DFT results

Task: estimate the r2SCAN result for Au9Hf (C2/m).
Answer: volume 18 Å³/atom

Task: estimate the r2SCAN+U+rVV10 result for AgMn5Br12 (C2/m).
Answer: volume 27 Å³/atom

Task: estimate the r2SCAN result for Al4Si (I4/m).
Answer: volume 15 Å³/atom

Q: What does r2SCAN+U give for RbNaNpCl6 (P-31c)?
A: The volume is 34 Å³/atom.

Task: estimate the r2SCAN result for Co4NbTa (F-43m).
Answer: volume 13 Å³/atom

Task: estimate the r2SCAN result for La2O6ScY (P2_1/c).
Answer: volume 14 Å³/atom

Q: What does r2SCAN+rVV10 give for C8H2Br4S2 (C2/c)?
A: The volume is 17 Å³/atom.
Experimentally, it has a volume of 18.15 Å³/atom (293 K, diffraction).

Q: What does r2SCAN give for PRh12Sc4 (Im-3m)?
A: The volume is 15 Å³/atom.

Task: estimate the r2SCAN result for LaSiAs3 (Pbca).
Answer: volume 24 Å³/atom
In experiments on LaSiAs3 (Pbca), the volume is 23.89 Å³/atom (diffraction).

Q: What does r2SCAN+rVV10 give for C10H10O6 (P-1)?
A: The volume is 9 Å³/atom.

Q: What does r2SCAN+U give for nickel(II) niobate (NiNb2O6) (P-1)?
A: The volume is 12 Å³/atom.
In experiments on NiNb2O6 (Pbcn), the volume is 11.16 Å³/atom (diffraction).

Task: estimate the r2SCAN result for Al5S8Zn (F-43m).
Answer: volume 18 Å³/atom